Within PET-OMat-S (machine-learned potential), Ba₂O₆RuTa (space group Fm-3m) (ε_[001] = +1%, uniaxial) is found to have a volume of 13.7 Å³ per atom.
Within rev-vdW-DF2, GeSb₂Se₂Te₂ (space group R3m) is found to have a lattice constant a of 4.160 Å, a lattice constant c of 39.95 Å, a density of 6.069 g/cm³, a mean distance to the nearest neighbour of 2.878 Å, a shortest distance from Te to its first shell of neighbours of 2.816 Å and a longest distance from Te to its first shell of neighbours of 3.185 Å.
When Ti2Se (Pnnm) is measured, the volume is 16.46 Å³/atom (diffraction). Ti2Se (space group P-3m1) was studied in GFN1-xTB (tight binding) (remark: doubtful: it relaxed to a cell whose proportions differ from the given one's by over 8%), where its volume equals 19.7 Å³ per atom.
FeNi₆Pt (space group P4/mmm) was studied in SevenNet-0 (machine-learned potential), where its formation energy equals 0.00 eV per atom.
AgNiP (space group Pnma) was studied in PET-OMat-S (machine-learned potential), where its volume equals 14.1 Å³ per atom.
GaI₃O₉ (space group P6₃) was studied in SevenNet-0 (machine-learned potential), where its formation energy equals -0.69 eV per atom.
Within GGA-PBEsol, ordered Hf₀.₅Ti₀.₅Ge (space group Pmma) (ε_[001] = -3.6%, uniaxial) (remark: doubtful) is found to have an energy relative to the unstrained cell of 6.384 meV/atom.
Within PBE+U, Cr2Sb2Al2O9 (space group Pbam) is found to have a magnetic moment of 0.00 μB per atom.
An isolated sheet of Hf₂SSe₄Te₃Zr₂ (uniaxial ε = +1% along the shortest lattice translation) was studied in GGA-PBEsol, where its energy relative to the unstrained cell equals 0.695 meV/atom and its uniaxial stress, positive in tension equals 0.571 N/m.
Within r2SCAN+D3(BJ), Sm2Hf2O7 (space group Fd-3m) is found to have a volume of 13.4 Å³ per atom.
Within HSE03, ordered In₀.₅Ga₀.₅S (space group P-6m2) is found to have a computed smallest direct gap of 1.733 eV.
In experiments on PbSnO3 (Fd-3m), the band gap is 2.8 eV (powder, UV-vis diffuse reflectance). Within DFT-LDA, cubic perovskite lead metastannate (space group Pm-3m) is found to have a computed smallest direct gap of 2.724 eV.